| compound | symmetry | theory | ΔHf [eV/atom] | measured |
|---|---|---|---|---|
| Ge5Te3 | P-3m1 | r²SCAN+rVV10 | 0.02 | - |
| strontium yttrium cobalt oxide (Sr2YCoO5) | Pbcm | r²SCAN+U | -2.79 | - |
| manganese palladium germanide (MnPdGe2) | P2_1/m | r²SCAN | -0.27 | - |
| Ca2MoCu | Cmcm | r²SCAN | 0.03 | - |
| AlTaWO7 | Cc | r²SCAN+rVV10 | -2.84 | - |
| Y2NiSiO6 | P2_1 | r²SCAN+U | -3.17 | - |
| zinc aluminum chromium nitride (Zn3AlCrN4) | P2_1/c | r²SCAN+rVV10 | -0.55 | - |
| FeOCl | Pmmn | r²SCAN+U | -1.42 | formation enthalpy = -414.2 kJ/mol (powder, 298 K, calorimetry) |
| MnPd4B | Cmmm | r²SCAN | -0.31 | - |
| tantalum niobium oxide (TaNb2O5) | R-3 | r²SCAN | -2.71 | - |
| yttrium cobalt vanadium nitride (Y2CoVN4) | Pc | r²SCAN | -1.13 | - |
| Zn2GeO3 | Pma2 | r²SCAN | -1.40 | - |
| Li2RuVO6 | Pc | r²SCAN | -1.98 | - |
| scandium molybdenum oxide (ScMo3O6) | Ia-3 | r²SCAN+U | -2.33 | - |
| K5AgO2S | P4/mmm | r²SCAN+rVV10 | -1.15 | - |
| manganese zinc gallium phosphide (MnZn2Ga2P4) | Cm | r²SCAN+rVV10 | -0.37 | - |
| Ba2SmMgN3 | Cm | r²SCAN | -0.95 | - |
| Al3NbO6 | P1 | r²SCAN | -3.08 | - |
| MgAl2SiO6 | P2_1/c | r²SCAN | -3.14 | - |
| lanthanum thorium carbide (LaThC) | P3m1 | r²SCAN+rVV10 | -0.24 | - |
| potassium gallium telluride (KGaTe2) | I4/mcm | r²SCAN | -0.85 | - |
| YZn4Ge2 | Cmc21 | r²SCAN | -0.22 | - |
| scandium indium aluminum oxide (ScIn5Al6O18) | Pmc2_1 | HSE | -2.51 | - |
| zirconium ruthenium phosphide (ZrRuP2) | C2/m | r²SCAN+rVV10 | -0.94 | - |